Calculated properties

1. Br4Cl2CsRb5 (C2/m): PBEsol static permittivity 5.6
2. wurtzite-derived N3PZn2, under biaxial strain of +2% in the (010) plane, other dimensions fixed: PBEsol static permittivity 11.8
3. cubic aluminum arsenide, (111) in-plane biaxial strain of -1%: PBEsol static permittivity 11.4; vs measured: unstrained AlAs (zincblende, F-43m): static permittivity = 10
4. Mg2ZnCdPt2O8 (Imm2), -1% uniaxial strain along [010]: r2SCAN static permittivity 9.7
5. Al5As3P2 (I-4m2), P = 1.5 GPa: r2SCAN static permittivity 9.8
6. scheelite-type strontium molybdate: PBEsol static permittivity 9.8; vs measured: static permittivity = 9.49 (ceramic, microwave frequency)
7. CaFO (C2/m): PBEsol static permittivity 8.5
8. paratellurite (tellurium dioxide): r2SCAN static permittivity 21.2; vs measured: static permittivity = 23.4 (single crystal, 298 K)
9. CsS3Sn (P-1): r2SCAN static permittivity 8.5
10. BaMg5P4 (P-3m1), +2.25% uniaxial strain along [1-100], other dimensions held: r2SCAN static permittivity 20.8
11. AgCsRbSb (Ama2): r2SCAN static permittivity 10.8
12. CaInO6I (P312): PBEsol static permittivity 10.0
13. magnesium cyanamide (R-3m), (0001) in-plane biaxial strain of -2%: PBEsol static permittivity 7.9
14. AlBGa2P4 (R3m), (11-20) in-plane biaxial strain of -1.5%: r2SCAN (remark: doubtful) static permittivity 10.6
15. CdMgS5Zn3 (R3m), uniaxial strain ∥ [1-100]: +2%, transverse dimensions constant: PBEsol static permittivity 9.0
16. CdTe4Zn3 (R3m): r2SCAN static permittivity 10.7
17. GeO8Zr3 (I-42m), (110) in-plane biaxial strain of -2%: r2SCAN static permittivity 23.2
18. As2SiSr (I-42d): r2SCAN+D3(BJ) (remark: doubtful) static permittivity 16.4
19. HIIn (Immm): PBEsol static permittivity 21.0
20. magnesium orthostannate (Cmc21): r2SCAN static permittivity 13.7; vs measured: Mg2SnO4 (alloy, Fd-3m): static permittivity = 7.6 (microwave cavity)
21. Hf3O8Zr (P1): r2SCAN static permittivity 18.2
22. MgHfF6 (Fm-3m): PBEsol static permittivity 5.4
23. Al2CaF2O8Si2Sr (C2): PBEsol static permittivity 9.9
24. Na2CuPS4 (I-42m): PBEsol static permittivity 7.8
25. BaRb2Se4Th (P2/m): PBEsol static permittivity 12.2
26. LaO9Sc5 (Cm), uniaxial [010] strain of -0.8%: r2SCAN static permittivity 22.5
27. Br5Li3Tl2 (C2/m), (001) in-plane biaxial strain of +1%: PBEsol static permittivity 15.7
28. rock-salt SrO (Fm-3m): r2SCAN+D3(BJ) static permittivity 16.3; vs measured: static permittivity = 13.3 (273 K, at 2 MHz)
29. AlMgRhTi (F-43m): PBEsol static permittivity 42.1
30. Pd2Rb4S3Se (Cm): PBEsol static permittivity 9.6
31. barium aluminum tantalate (Fm-3m), P = 2 GPa: PBEsol static permittivity 21.7
32. AlBiLiO6Sc (R3), uniaxial [1-100] strain of +1.5%: r2SCAN static permittivity 14.6